| Formula | Space group | System | Functional | Remark | Result | experimental value |
|---|---|---|---|---|---|---|
| TaMo5Rh2 | P-4m2 | - | MACE-MPA-0 (machine-learned potential) | - | softest optical mode frequency at q = 0 (negative if unstable) 67.88 cm^-1 | - |
| Sr2BiInS5 | #36 | - | DD-r2SCANH+SOC | - | calculated Eg 2.39 eV | - |
| tetragonal GeO2 | - | +2% uniaxial strain along [110], other dimensions held | r2SCAN+D3(BJ) | - | calculated Eg 2.39 eV | unstrained GeO2 (rutile, P42/mnm): band gap = 4.68 eV |
| Zr2PtS6 | P-3m1 | +1% uniaxial strain along [1-100] | DFT-LDA | - | ΔE vs. the undeformed cell 0.922 meV atom⁻¹; σ_uniaxial (tensile > 0) 1.486 GPa | - |
| Ir2ZnSi | #123 | - | GGA-PBEsol | - | formation energy from the elements -0.48 eV per atom | - |
| TaCr2 | Fd-3m | -2% uniaxial strain along [111] | PET-OMAD-S (machine-learned potential) | - | atomic volume 13.4 Å³ per atom | unstrained TaCr2 (P63/mmc): volume = 14.11 Å³/atom (diffraction) |
| Sn3Te5Se | #146 | - | rVV10 | - | DOS within ~0.2 eV of EF 0.579 states/eV per atom; GH 8.69 GPa; polycrystalline Young's modulus (Hill) 24.43 GPa; second-order elastic constant C11 59.38 GPa; second-order elastic constant C12 30.91 GPa; second-order elastic constant C13 37.55 GPa | - |
| CuAl | #191 | - | HSE06 hybrid DFT | - | DOS within ~0.2 eV of EF 0.260 states/eV per atom | - |
| hexagonal-diamond Ge | #194 | +1.5% shear strain between [0001] and [11-20] | r2SCAN meta-GGA | - | mean distance to the closest neighbouring atom 2.448 Å; minimum first-shell distance around Ge 2.448 Å; maximum distance from Ge to its first-shell neighbors 2.469 Å | - |
| Mg5PdAl | #123 | - | BLYP | - | calculated Eg 0.00 eV | - |
| SrAl2P2 | #166 | - | PET-OMat-S (machine-learned potential) | - | GH 44.60 GPa; polycrystalline Young's modulus (Hill) 108.6 GPa; second-order elastic constant C11 134.8 GPa; second-order elastic constant C12 28.66 GPa; second-order elastic constant C13 32.97 GPa; second-order elastic constant C33 118.4 GPa | - |
| SiO2 | #72 | -2.4% biaxial strain in the (010) plane | GGA-PBEsol | - | ΔE vs. the undeformed cell 3.904 meV atom⁻¹; direction-averaged in-plane stress σip (positive for tension) -2.017 GPa | - |
| ordered Mg0.5Hg1.5IrCu3 | #160 | - | PET-MAD-S 1.6 (machine-learned potential) | - | GH 46.10 GPa; polycrystalline Young's modulus (Hill) 123.8 GPa; ω_max(Γ) of the simulation cell 312.0 cm^-1; ΔE_mix vs. R-3m Mg2IrCu3 and R-3m Hg2IrCu3 -22.30 meV atom⁻¹; ν (Hill average) 0.343; aggregate compressional wave velocity VP 3.861 km/s | - |
| Zn2Ge2P3Bi | #5 | - | HSE06 hybrid DFT | - | electron effective mass m* 0.10 m_e | - |
| BiScS3 | #11 | - | r2SCAN0 | - | calculated min. direct gap 3.156 eV | - |
| Ca2PN3 | #36 | - | vdW-DF3-opt2 | doubtful | electron effective mass m* 0.82 m_e | - |